Simulation summary

formula & symmetry & theory & result & measured \\
\hline
TlGaS2 & I4/mcm & hybrid DFT (HSE06) & calculated lowest direct bandgap 1.22 eV & TlGaS2 (monoclinic, C2/c): smallest direct gap = 2.62 eV (single crystal, low temperature, exciton peak plus estimated exciton binding energy, exciton absorption) \\
K2MgZrS4 & P2/m & hybrid DFT (HSE06) & calculated lowest direct bandgap 2.09 eV & - \\
Ag3CuF6 & I4/m & hybrid DFT (HSE06) & calculated lowest direct bandgap 1.92 eV; volumetric mass density 5.86 g/cm3 & - \\
LuS2 & P21/c & hybrid DFT (HSE06) & calculated lowest direct bandgap 2.27 eV; volumetric mass density 6.89 g/cm3; energy above the lowest-energy combination of other phases 85 meV atom⁻¹ & - \\
Li4MnO4F & I-4 & hybrid DFT (HSE06) & calculated lowest direct bandgap 3.68 eV & - \\
TlAgPdBr6 & R3 & hybrid DFT (HSE06) & calculated lowest direct bandgap 1.17 eV & - \\
NaF & Cmmm & hybrid DFT (HSE06) & calculated lowest direct bandgap 7.89 eV & NaF (Fm-3m): band gap = 11.5 eV \\
anatase-type TaON & - & hybrid DFT (HSE06) & calculated lowest direct bandgap 3.07 eV & TaON (C2/m): smallest direct gap = 2.59 eV (powder, optical) \\
C4N5S3Cl3 & P21/m & r2SCAN+D4 & calculated lowest direct bandgap 1.82 eV & - \\
LiFe4ScO8 & R3m & DFT (r2SCAN) & calculated lowest direct bandgap 1.46 eV & - \\
Cs2Au2Sn & I-42d & hybrid DFT (HSE06) & calculated lowest direct bandgap 0.92 eV & - \\
TlTaF6 & Fm-3m & hybrid DFT (HSE06) & calculated lowest direct bandgap 6.69 eV; volumetric mass density 3.81 g/cm3; energy above the lowest-energy combination of other phases -72 meV atom⁻¹ & - \\
Cu2CdI4 & I-42m & hybrid DFT (HSE06) & calculated lowest direct bandgap 2.64 eV & - \\
B1 CaPo & - & HSEsol & calculated lowest direct bandgap 2.44 eV; volumetric mass density 6.09 g/cm3; energy above the lowest-energy combination of other phases -447 meV atom⁻¹ & density = 6.04 g/cm³ (halite type) \\
Li2Hf3O7 & P-1 & hybrid DFT (HSE06) & calculated lowest direct bandgap 5.98 eV; calculated Eg (with SOC) 5.90 eV; volumetric mass density 7.74 g/cm3; energy above the lowest-energy combination of other phases 104 meV atom⁻¹ & - \\
TlPt2S3 & R-3m & hybrid DFT (HSE06) & calculated lowest direct bandgap 1.53 eV & - \\
SrHfO3 & R-3c & hybrid DFT (HSE06) & calculated lowest direct bandgap 5.79 eV & SrHfO3 (Pnma): band gap = 6.1 eV (film, spectroscopic ellipsometry) \\
CsNbI6 & C2/c & hybrid DFT (HSE06) & calculated lowest direct bandgap 1.17 eV & - \\
CaC2O5 & R-3c & hybrid DFT (HSE06) & calculated lowest direct bandgap 7.60 eV & - \\
orthorhombic NaNH2 & - & DFT (r2SCAN) & calculated lowest direct bandgap 2.41 eV & - \\
Li3AlS3 & C2 & hybrid DFT (HSE06) & calculated lowest direct bandgap 4.78 eV & - \\
BaAl2O(BO3)2 & R32 & hybrid DFT (HSE06) & calculated lowest direct bandgap 6.43 eV & optical gap = 6.19 eV \\
LiClO4 & Pnma & DFT (r2SCAN) & calculated lowest direct bandgap 7.04 eV & - \\
Be3Se2S & Cmc21 & HSEsol & calculated lowest direct bandgap 4.05 eV; volumetric mass density 3.80 g/cm3; energy above the lowest-energy combination of other phases 13 meV atom⁻¹ & - \\